{"formula": "monoclinic Ge2BiSb3Te8", "sg": "Pm", "case": "-0.75% (001) biaxial strain", "xc": "HSE06@PBE", "remark": "doubtful: the k-points may have missed a band edge, or a crossing of bands", "calculated band gap [eV]": 0.42}
{"formula": "tetragonal Pb2CuTeO6", "sg": "I4/m", "case": "+2% (001) biaxial strain", "xc": "HSE06", "calculated band gap [eV]": 2.59}
{"formula": "HfSnSe10", "case": "two-dimensional crystal", "xc": "LDA", "remark": "doubtful", "work function [eV]": 5.56}
{"formula": "γ-HMnO2", "case": "external pressure of 8 GPa", "xc": "MS2", "magnetic moment [μB per atom]": 0.00}
{"formula": "TiS2", "sg": "Fm-3m", "case": "at 4 GPa", "xc": "PBE", "remark": "doubtful: it includes the strain energy of another functional's geometry", "enthalpy relative to the P42/nmc structure [meV/atom]": 87.85}
{"formula": "orthorhombic NaAs", "sg": "P212121", "case": "external pressure of 2 GPa", "xc": "LDA", "volume [Å³ per atom]": 21.5}
{"formula": "FeCoPt2", "sg": "Fm-3m", "xc": "EAM (force field)", "remark": "not the ground state", "bulk modulus [GPa]": 240}
{"formula": "marcasite-type ruthenium diantimonide", "sg": "Pnnm", "xc": "PBEsol", "volume [Å³ per atom]": 21.0, "measured": "volume = 21.05 Å³/atom (diffraction)"}
{"formula": "monoclinic WMo3S4Se4", "sg": "Pm", "case": "-2% (001) biaxial strain", "xc": "PBE+D3(BJ)", "calculated smallest direct gap [eV]": 1.033}
{"formula": "tetragonal K2AgBiSb2", "sg": "P-4m2", "xc": "RPBE", "volume [Å³ per atom]": 36.8}
{"formula": "WMoSe4", "case": "two-dimensional crystal, uniaxially strained in-plane by +2.25%, normal to a shortest lattice vector, remaining dimensions unchanged", "xc": "MACE-MPA-0 (machine-learned potential)", "lowest optical phonon at the zone centre (negative if imaginary) [cm⁻¹]": 97.76}
{"formula": "Ge2CO6", "sg": "C2", "case": "+3% shear strain between [010] and [100]", "xc": "HSE06@PBE", "calculated band gap [eV]": 5.69}
{"formula": "Al4P3As", "sg": "Amm2", "xc": "PBE", "formation energy [eV per atom]": -0.59}
{"formula": "Zr2CrB2", "sg": "P4/mbm", "xc": "PBE", "remark": "not the ground state; without LO-TO splitting", "highest zone-center phonon [cm⁻¹]": 660}
{"formula": "monoclinic VNbO4", "sg": "P21/c", "case": "↑↓↑↓ spin stacking of (001) planes", "xc": "PBE", "magnetic moment [μB per atom]": 0.00}
{"formula": "NbS2Cl2", "case": "two-dimensional crystal", "xc": "r²SCAN", "electron affinity [eV]": 3.95}